Computed values

CaAsP2 [P-1]; hybrid DFT (HSE06); formation energy: -0.63 eV/atom
Nb2TiGe2 [P4/mbm]; PET-OMAD-S (machine-learned potential); formation energy: -0.61 eV/atom
InSc3Ca2O8 [Cm]; DFT (r2SCAN); formation energy: -3.32 eV/atom
V2Nb2C3 [C2/m]; PET-OMat-S (machine-learned potential); formation energy: -0.58 eV/atom
ZnPt3Sr2Ge4 [P-4m2]; optPBE-vdW (remark: doubtful: it includes the strain energy of another functional's geometry); formation energy: -0.69 eV/atom
V2O3 [C2/m]; DFT (LDA) (remark: doubtful: it includes the strain energy of another functional's geometry); formation energy: -2.64 eV/atom [experimental value: V2O3 (R-3c): formation enthalpy -1219 kJ/mol (298 K, Kubaschewski thermochemical tables)]
MoTaTe4 [Pmn2_1], nanosheet, 1 ML; MS-PBEl (remark: doubtful: it includes the strain energy of another functional's geometry); formation energy: -0.33 eV/atom
Sn6AuPdSb2 [C2]; DFT (r2SCAN); formation energy: -0.05 eV/atom
SrNaBO3 [C2/m]; DFT-PBEsol; formation energy: -2.60 eV/atom
Ga3PtMg3Ge2 [P-62m]; DFT (LDA); formation energy: -0.40 eV/atom
TaCrAlC [P-6m2]; DFT (r2SCAN); formation energy: -0.35 eV/atom
CuFe2ZrHf [Cc]; hybrid DFT (HSE06) (remark: doubtful: it includes the strain energy of another functional's geometry); formation energy: 0.48 eV/atom
CoNiSi [Pnma]; DFT (r2SCAN); formation energy: -0.39 eV/atom
Rb4OBr2 [I4/mmm]; SevenNet-0 (machine-learned potential); formation energy: -1.49 eV/atom
PdCo4 [R-3m]; DFT (r2SCAN); formation energy: 0.06 eV/atom
Mn8Ta3Hf [P3m1]; vdW-DF2 (remark: doubtful: it includes the strain energy of another functional's geometry); formation energy: -0.23 eV/atom
PtSe2Br2 [C2/m]; optB88-vdW (remark: doubtful: it includes the strain energy of another functional's geometry); formation energy: -0.46 eV/atom
Ag4LaBa3 [P4/mmm]; MACE-MPA-0 (machine-learned potential); formation energy: -0.25 eV/atom
TiV5S6 [P-31m]; DFT-PBEsol; formation energy: -1.13 eV/atom
BaFe2Si2 [I4/mmm]; hybrid DFT (HSE06) (remark: doubtful: it includes the strain energy of another functional's geometry); formation energy: 0.22 eV/atom
AgPt2Se3 [P-3m1]; TPSS (remark: doubtful: it includes the strain energy of another functional's geometry); formation energy: -0.23 eV/atom
SnZrHf [P4/nmm]; DFT (r2SCAN); formation energy: -0.46 eV/atom
CoCrP2 [P21/m]; DFT (LDA) (remark: doubtful: it includes the strain energy of another functional's geometry); formation energy: -0.70 eV/atom
CoPtNi5 [R3m]; DFT (LDA) (remark: doubtful: it includes the strain energy of another functional's geometry); formation energy: 0.07 eV/atom
Co3MoSi3Ge [P1]; DFT-PBEsol; formation energy: -0.42 eV/atom
Ag2Si4BiAs5 [P1]; DFT-PBEsol; formation energy: 0.10 eV/atom
Sn2Mg3Sr3O [P1]; SevenNet-l3i5 (machine-learned potential); formation energy: -0.86 eV/atom
PdIrGe2 [Pmn2_1]; optB88-vdW (remark: doubtful: it includes the strain energy of another functional's geometry); formation energy: -0.27 eV/atom
Ga2In3As2Sb3 [I-4m2]; SevenNet-0 (machine-learned potential); formation energy: -0.17 eV/atom
GaLa2Ag3O6 [C2/m]; DFT-PBEsol; formation energy: -1.80 eV/atom
Al5Cu4Co [C2/m]; MS0 (remark: doubtful: it includes the strain energy of another functional's geometry); formation energy: -0.32 eV/atom
Al2MgGeO6 [C2/c]; DFT-PBEsol; formation energy: -2.54 eV/atom